Simulation summary

| Crystal | Space group | System | Theory | Remark | Result | lab value |
|---|---|---|---|---|---|---|
| Fe3Sn2Ge | P6/mmm | spins parallel | DFT (LDA) | doubtful | spin polarization near EF -40.08 % | - |
| Co2O3 | Cmcm | - | DFT (r2SCAN) | not the ground state | spin polarization near EF -22.63 %; maximum local spin moment 2.825 Bohr magnetons | - |
| PbOsF6 | R-3m | - | DFT (LDA) | - | spin polarization near EF -99.97 %; maximum local spin moment 1.531 Bohr magnetons | - |
| EuAuZn2Ge | I4mm | - | hybrid DFT (HSE06) | - | spin polarization near EF 1.53 %; maximum local spin moment 6.980 Bohr magnetons | - |
| Mn2Ni3 | R-3m | -1.2% biaxial strain in the (10-10) plane | DFT-PBEsol | - | spin polarization near EF -29.93 %; average in-plane stress (σxx + σyy)/2 (tensile > 0) -5.887 GPa | - |
| V2CoNiSi2 | P-4m2 | - | DFT-PBEsol | doubtful | spin polarization near EF 20.84 % | - |
| CoGaGe | P4/nmm | +2.4% biaxial strain in the (001) plane | DFT (LDA) | doubtful: the smearing may have much effect on the result | spin polarization near EF -0.72 %; maximum local spin moment 0.251 Bohr magnetons | - |
| CoNi5Cu4 | P4/mmm | -1.6% uniaxial strain along [100] | DFT-PBEsol | doubtful | spin polarization near EF -32.62 % | - |
| NiGeS3 | P-31m | - | hybrid DFT (HSE06) | - | spin polarization near EF 99.83 %; maximum local spin moment 1.262 Bohr magnetons | - |
| TiHf2VO8 | C222 | -1% biaxial strain in the (100) plane | DFT (r2SCAN) | - | spin polarization near EF 98.47 %; maximum local spin moment 0.875 Bohr magnetons; total energy per atom referenced to zero strain 0.551 meV atom⁻¹; average in-plane stress (σxx + σyy)/2 (tensile > 0) -1.279 GPa | - |
| TaNb2Co8Al | R3m | +1% uniaxial strain along [0001] | DFT-PBEsol | doubtful | spin polarization near EF -3.62 % | - |
| Sr3MnN3 | P6_3/m | -1% biaxial strain in the (0001) plane | DFT (r2SCAN) | doubtful | spin polarization near EF 64.35 % | - |
| CuV3O8 | C2/m | +1% biaxial strain in the (010) plane, other dimensions held | DFT (r2SCAN) | - | spin polarization near EF 16.42 %; maximum local spin moment 0.780 Bohr magnetons; average in-plane stress (σxx + σyy)/2 (tensile > 0) 1.199 GPa | - |
| DyCo3B2 | P6/mmm | - | DFT-PBEsol | - | spin polarization near EF -68.27 %; maximum local spin moment 4.862 Bohr magnetons | - |
| MnCu4Al5 | P4/mmm | -1.5% biaxial strain in the (100) plane | GAM | - | spin polarization near EF -16.34 %; maximum local spin moment 2.531 Bohr magnetons | - |
| GdCoPb5 | P4/mmm | +2% biaxial strain in the (001) plane, other dimensions held | DFT-PBEsol | doubtful | spin polarization near EF -33.71 % | - |
| DyPdCu3Au | R3m | - | DFT-PBEsol | - | spin polarization near EF -67.91 %; maximum local spin moment 4.671 Bohr magnetons | - |
| PbTi2HfO6 | Fm-3m | at 8 GPa | DFT-PBEsol | - | spin polarization near EF 32.57 % | - |
| FeIn4 | Im-3m | - | TPSS | - | spin polarization near EF 56.99 %; maximum local spin moment 1.907 Bohr magnetons | - |
| CsIrF6 | R-3m | -0.75% uniaxial strain along [0001] | vdW-DF-C09 | - | spin polarization near EF -100 %; maximum local spin moment 1.165 Bohr magnetons | - |
| RuCl2F6 | R-3 | - | r2SCAN+D3(BJ) | - | spin polarization near EF 100 %; maximum local spin moment 1.956 Bohr magnetons | - |
| ZrVS2Se2 | P-3m1 | +2% biaxial strain in the (0001) plane, other dimensions held | rev-vdW-DF2 | - | spin polarization near EF 71.63 %; maximum local spin moment 1.175 Bohr magnetons; total energy per atom referenced to zero strain 6.647 meV atom⁻¹; average in-plane stress (σxx + σyy)/2 (tensile > 0) 2.584 GPa | - |
| Gd3S2F4 | I4/mmm | -3% uniaxial strain along [001] | DFT-PBEsol | - | spin polarization near EF -97.85 %; maximum local spin moment 6.746 Bohr magnetons; total energy per atom referenced to zero strain 5.315 meV atom⁻¹; σ_uniaxial (tensile > 0) -3.573 GPa | - |
| Co2Cu5Ni5 | C2/m | -0.75% biaxial strain in the (001) plane | hybrid DFT (HSE06) | - | spin polarization near EF -17.00 %; maximum local spin moment 2.222 Bohr magnetons | - |
| Mn4Fe2GaGe | Pmmm | - | DFT (r2SCAN) | - | spin polarization near EF 26.02 %; maximum local spin moment 2.708 Bohr magnetons | - |
| YRu3AlSb | P-6m2 | - | HSEsol | - | spin polarization near EF -22.34 %; maximum local spin moment 0.484 Bohr magnetons | - |
| KGdRu2O6 | P4/mmm | - | LAK | - | spin polarization near EF -83.60 % | - |
| FeCo3Al2 | P4/mmm | -0.5% uniaxial strain along [001] | WC | doubtful | spin polarization near EF 30.24 % | - |
| NpAu2Ge2 | I4/mmm | - | DFT-PBEsol | not the ground state | spin polarization near EF 85.52 %; maximum local spin moment 3.812 Bohr magnetons | - |
| VPt2S4Te2 | C2/m | - | MVS | doubtful | spin polarization near EF 80.11 % | - |
| CaV2O4 | Pnma | - | optB88-vdW | - | spin polarization near EF 95.90 %; maximum local spin moment 1.856 Bohr magnetons | ordered moment = 1.06 μB (for V, at 4.2 K, by neutron diffraction, on a polycrystal) |
| Ba2NiP2 | I4/mmm | at 1 GPa | DFT-PBEsol | - | spin polarization near EF -11.28 %; maximum local spin moment 0.369 Bohr magnetons | - |